Task: estimate the DFT (r2SCAN) result for the (001) surface of rock-salt TiC (Fm-3m) (12.9 Å film).
Answer: vacuum work function 4.55 eV
In experiments on the (001) surface of TiC (Fm-3m), the work function is 3.8 eV ((001) face, experiment quoted from Oshima et al.).

Q: What does PBE+D4 give for a neutral P-on-As antisite defect in trigonal ordered AlP0.5As0.5 (P3m1) (36-atom cell)?
A: The calculated width of the largest electronic gap close to EF is 1.810 eV and the calculated gap between the highest occupied and lowest unoccupied levels is 1.810 eV.

Task: estimate the DFT (r2SCAN) result for a neutral vacant Sc site (site 1 of 3) in trigonal Sc5InN6 (P-3m1) (36-atom cell) (remark: doubtful: the moment doesn't fit the electron count, so bands are partly filled on this k-mesh).
Answer: net spin magnetisation per cell 1.63 μB and largest single-site spin moment (m_max) 0.177 μB

Q: What does DFT (LDA) give for a (001)-oriented monoclinic magnesium metasilicate surface (C2/m) (22.2 Å film) (remark: doubtful: it includes the strain energy of another functional's geometry)?
A: The specific surface energy is 1.87 J/m^2.

Task: estimate the DFT (r2SCAN) result for As replacing S (site 1 of 5) in a sheet of ordered Hf0.4Zr0.6S2 (10% As).
Answer: vacuum work function 6.35 eV

Q: What does DFT-PBE give for tetragonal ordered Mg0.5Zn0.5O (P4/mmm)?
A: The density is 5.096 g/cc, the nearest-neighbor distance averaged over all atoms is 2.145 Å, the avg. distance from Mg to its 6 NNs is 2.148 Å and the avg. distance from Zn to its 6 NNs is 2.148 Å.

Task: estimate the DFT-PBEsol result for a neutral vacant Mg site in ilmenite-type magnesium metastannate (40-atom cell).
Answer: calculated width of the largest electronic gap close to EF 2.548 eV and calculated gap between the highest occupied and lowest unoccupied levels 0.000 eV
Measurements on MgSnO3 (phase not stated) find an optical gap of 3.38 eV (film, direct allowed, spray-deposited from 1:1 Mg:Sn solution, annealed at 500 C, Tauc plot).

Task: estimate the PBE+D3(BJ) result for a freestanding sheet of monoclinic WMoS2Se2 (Cm) (2 layers).
Answer: nearest-neighbor distance averaged over all atoms 2.443 Å, separation of the outermost nuclei along the surface normal 9.725 Å and mean layer spacing 6.265 Å

Task: estimate the DFT (LDA) result for Au replacing Ni in rhombohedral NiCoSi4 (R-3m) (1 in 4) (remark: doubtful: it includes the strain energy of another functional's geometry).
Answer: substitution energy 2.43 eV

Task: estimate the PET-MAD-S 1.6 (machine-learned potential) result for orthorhombic Nb2VN3 (Pmn21).
Answer: E_f -1.33 eV/atom

Task: estimate the DFT (r2SCAN) result for HfZrBr3Cl5 (P1) (remark: doubtful: it includes the strain energy of another functional's geometry).
Answer: E_f -1.98 eV/atom

Task: estimate the PBE+D3(BJ) result for a freestanding sheet of monoclinic ordered SnS1.75Se0.25 (Cm) (1 layer) (remark: doubtful).
Answer: ionization energy 6.37 eV

Q: What does DFT-PBEsol give for a neutral Ge vacancy in diamond-cubic Ge (Fd-3m) (54-atom cell) (remark: doubtful)?
A: The density of states within about 0.4 eV of the Fermi energy is 0.143 states/eV per atom.

Task: estimate the DFT (r2SCAN) result for a neutral vacant Zr site in orthorhombic ordered Zr0.5Ti0.5Si2 (F222) (36-atom cell).
Answer: density of states within about 0.4 eV of the Fermi energy 0.392 states/eV per atom

Task: estimate the PBE+D3(BJ) result for monoclinic BiSbS3 (Cm).
Answer: volume 24.5 Å³/atom

Q: What does PBE+D3(BJ) give for a freestanding sheet of tetragonal bismuthyl chloride (2 layers)?
A: The calculated lowest direct band-gap energy E_dir is 3.199 eV.
As measured, bulk BiOCl (P4/nmm) has a smallest direct gap of 3.5 eV (298 K, optical absorption).